{"compound": "6H hexagonal perovskite Ba3SrTa2O9", "system": "biaxially strained by +1.6% in the (0001) plane", "method": "r2SCAN", "average electron effective mass [m₀]": 1.19}
{"compound": "Hf2Al2C", "space_group": "#166", "method": "HSE06", "computed E_gap [eV]": 0.00}
{"compound": "KSbN2", "space_group": "#227", "method": "PET-OMAD-S (machine-learned potential)", "formation enthalpy [eV per atom]": 0.50}
{"compound": "AgZnGaS3", "space_group": "#8", "method": "HSE06", "computed E_gap [eV]": 1.92}
{"compound": "In4GaAsSb4", "space_group": "#44", "system": "biaxially strained by +1.6% in the (001) plane", "method": "SOGGA", "remark": "doubtful", "strain energy [meV/atom]": 2.929}
{"compound": "Al3P2As", "space_group": "P3m1", "system": "at 4 GPa", "method": "optB88-vdW", "volume per atom [Å³/atom]": 20.6}
{"compound": "MgVF6", "space_group": "#8", "method": "HSE06", "formation enthalpy [eV per atom]": -3.28}
{"compound": "ZrSn2PtS8", "space_group": "#156", "method": "rev-vdW-DF2", "average electron effective mass [m₀]": 0.60}
{"compound": "Ba2SbSiAs", "space_group": "#11", "method": "HSE06", "computed E_gap [eV]": 0.00}
{"compound": "Sr2NaAuO4", "space_group": "#123", "method": "M06-HF", "computed lowest direct bandgap [eV]": 9.639}
{"compound": "Ta2Sn3SSe9", "space_group": "#156", "method": "LDA", "average DOS within approximately ±0.4 eV of the Fermi level [states/eV per atom]": 0.296}
{"compound": "CMn2", "space_group": "C2/m", "system": "spins parallel", "method": "PBEsol+SOC", "average DOS within approximately ±0.4 eV of the Fermi level [states/eV per atom]": 1.012, "largest single-site spin moment (m_max) [μ_B]": 1.844, "largest magnitude of the atomic orbital moment μ_L [μ_B]": 0.010}
{"compound": "Al4ZrTi2O12", "space_group": "#148", "system": "uniaxial strain ε = +1.5% along [11-20]", "method": "PET-OMat-S (machine-learned potential)", "volume per atom [Å³/atom]": 10.1}
{"compound": "InGa3N4", "space_group": "#160", "system": "[0001]–[1-100] shear strain: +4.5%", "method": "r2SCAN", "hole effective mass (harmonic mean over directions) [m₀]": 0.418, "strain energy [meV/atom]": 5.986, "shear stress τ [GPa]": 3.466}
{"compound": "AuCu2GeTe4", "space_group": "P1", "method": "SevenNet-0 (machine-learned potential)", "G_H [GPa]": 6.73, "Young's modulus E in the Hill approximation [GPa]": 19.33, "frequency of the highest optical mode at Γ in the computed cell [cm^-1]": 184.2, "ΔE relative to the I-42m configuration [meV/atom]": 6.345, "Poisson's ratio (Voigt–Reuss–Hill average)": 0.437, "polycrystalline longitudinal sound velocity [km s⁻¹]": 2.994}
{"compound": "C18H16O4S2", "space_group": "P21/c", "system": "at 4 GPa", "method": "r2SCAN+D3(BJ)", "volume per atom [Å³/atom]": 8.3, "experiment": "C18H16O4S2 (P21/c) at ambient pressure: volume = 10.39 Å³/atom (293 K, diffraction)"}